K$_3$RbBeP$_2$ (space group R3m, No. 160) by PET-OMat-S (machine-learned potential) => formation energy per atom -0.38 eV per atom
Ru$_3$P$_2$ (space group P$\bar{3}$m1, No. 164) by MACE-MPA-0 (machine-learned potential) => mean atomic volume 13.9 Å³/atom
BiFeO$_3$ (space group Pm, No. 6) by LAK (remark: not the ground state) => maximum site-projected spin moment 4.101 Bohr magnetons; vs observed: BiFeO3 (R3c): ordered moment 3.9 μB (for Fe, give or take 0.2, including the spin that spreads onto neighbouring oxygen, at 5 K, by inelastic neutron scattering, on a single crystal)
Hf2GaSi3 (space group R-3m) by r2SCAN meta-GGA => formation energy per atom -0.14 eV per atom
CuScS$_2$ (space group I$\bar{4}$2d, No. 122), sheared by +1.12% between the [001] and [110] axes by DFT (PBEsol) (remark: without LO-TO splitting) => highest-frequency Γ mode without LO–TO splitting 366 1/cm
Pd$_4$S$_3$O (space group I$\bar{4}$2m, No. 121) by PET-OMAD-S (machine-learned potential) => bulk modulus B 112 GPa
CsK$_2$In$_2$I$_5$ (space group C2/m, No. 12) by PET-MAD-S 1.6 (machine-learned potential) => transverse sound velocity v$_t$ of the polycrystalline aggregate 1.169 km/s, θ$_D$ from elastic constants 108.1 K
NbVF$_6$ (space group I4/mmm, No. 139), biaxially strained by +4.5% in the (001) plane by HSE06 hybrid DFT (remark: doubtful) => theoretical bandgap energy 2.27 eV
VPtGe (space group P2$_1$/m, No. 11), biaxially strained by +1.5% in the (100) plane by rVV10 => N(E) within ~0.2 eV of E$_F$ 0.580 states/eV per atom
CuGaTeSe (space group Cc) by PET-OMAD-S (machine-learned potential) => transverse sound velocity v$_t$ of the polycrystalline aggregate 2.051 km/s, θ$_D$ from elastic constants 236.7 K
Ga$_3$AlNAs$_3$ (space group P3m1, No. 156) by HSE06 hybrid DFT => N(E) within ~0.2 eV of E$_F$ 0.039 states/eV per atom
Gd3ScO (space group Pm-3m), -1.2% biaxial strain in the (001) plane by MACE-MPA-0 (machine-learned potential) (remark: not the ground state; without LO-TO splitting) => highest-frequency Γ mode without LO–TO splitting 329 1/cm
Rb$_3$Al$_2$GaBi$_3$H$_3$ (space group R3, No. 146) by GW (G0W0@r2SCAN) => theoretical minimum vertical band gap 1.048 eV
Ag$_2$SbAlTe$_4$ (space group I$\bar{4}$, No. 82) by BEEF-vdW => mean atomic volume 35.7 Å³/atom
Ga$_5$P$_3$Sb$_2$ (space group R3m, No. 160) by SevenNet-0 (machine-learned potential) => mean atomic volume 23.9 Å³/atom
Ca4PbTe5 (space group I4/mmm), +1.8% shear strain between [100] and [001] by HSE06 hybrid DFT => theoretical bandgap energy 1.72 eV
K$_2$IClF$_2$ (space group I4mm, No. 107) by SevenNet-0 (machine-learned potential) => ω$_{max}$(Γ) of the simulation cell 336.8 1/cm
MgV2Rh3 (space group P4/mmm) by OFR2 (remark: doubtful: it includes the strain energy of another functional's geometry) => formation energy per atom -0.41 eV per atom
K$_2$SiCl$_6$ (space group Fm$\bar{3}$m, No. 225) by DFT (PBEsol) => lowest q = 0 optical phonon frequency ν$_{opt}$ (minus sign if imaginary) 21.59 1/cm, average high-frequency dielectric constant 2.897, directionally averaged long-wavelength refractive index 1.702, birefringence Δn (n$_e$ − n$_o$) 0.000
KN$_3$ (space group R$\bar{3}$m, No. 166) by HSE06 hybrid DFT => theoretical bandgap energy 5.39 eV
BGa$_2$As$_2$Sb (space group P3m1, No. 156) by r2SCAN meta-GGA => harmonic mean of the directional hole effective masses 0.151 m₀
CoAl$_4$ (space group I4/m, No. 87) by PBEsol+DMFT => largest persistent d-electron local moment in the paramagnet 0.166 Bohr magnetons, largest unscreened (instantaneous) d-shell local moment 1.386 Bohr magnetons, quasiparticle mass enhancement 1/Z 1.220
MgZnGeSe$_2$S$_2$ (space group C2, No. 5) by SevenNet-l3i5 (machine-learned potential) => polycrystalline shear modulus in the Voigt-Reuss-Hill approximation 17.76 GPa, VRH Young's modulus 45.63 GPa, ω$_{max}$(Γ) of the simulation cell 337.2 1/cm, formation energy referenced to the I$\bar{4}$ phases of MgZnGeS$_4$ and MgZnGeSe$_4$ 6.827 meV per atom, Voigt-Reuss-Hill Poisson ratio ν$_{VRH}$ 0.284, longitudinal wave velocity of the polycrystalline aggregate 3.950 km/s
AlS (space group P6$_3$/mmc, No. 194) by DFT-LDA => lowest q = 0 optical phonon frequency ν$_{opt}$ (minus sign if imaginary) 26.56 1/cm
Zr$_2$VS$_2$Se$_4$ (space group P3m1, No. 156) by r2SCAN+D3(BJ) => net magnetization 0.12 μ_B/atom
Ge$_3$SeTe$_2$ (space group P3m1, No. 156), biaxially strained by +2.4% in the (0001) plane by HSE06 hybrid DFT => ε$_{zz}$ (z normal to the (0001) plane) -2.477 %
CdHe2HfF6 (space group Fm-3m) by HSE06 hybrid DFT => Voigt-Reuss-Hill Poisson ratio ν$_{VRH}$ 0.348
GaAl$_7$Sb$_8$ (space group P3m1, No. 156) by r2SCAN meta-GGA => m$_e$* 0.12 m₀
ZrSi$_5$N$_8$ (space group F$\bar{4}$3m, No. 216) by DFT (PBEsol) => harmonic mean of the directional hole effective masses 1.488 m₀, polycrystalline shear modulus in the Voigt-Reuss-Hill approximation 136.2 GPa, VRH Young's modulus 349.7 GPa, ω$_{max}$(Γ) of the simulation cell 1049 1/cm, formation energy referenced to the Fd$\bar{3}$m phases of Si$_3$N$_4$ and Zr$_3$N$_4$ 172.9 meV per atom, Voigt-Reuss-Hill Poisson ratio ν$_{VRH}$ 0.284
Y$_3$AuAg$_2$ (space group P$\bar{3}$m1, No. 164) by DFT (PBEsol) => bulk modulus B 83 GPa
InAl$_4$Sb$_5$ (space group I$\bar{4}$m2, No. 119), ε$_{biax}$ = -2.4% in the (001) plane, all other strains zero by DFT-LDA => theoretical bandgap energy 0.93 eV
Sr$_3$Ca$_3$GeO$_8$ (space group C2/m, No. 12), biaxially strained by +3% in the (001) plane by r2SCAN meta-GGA (remark: without LO-TO splitting) => highest-frequency Γ mode without LO–TO splitting 528 1/cm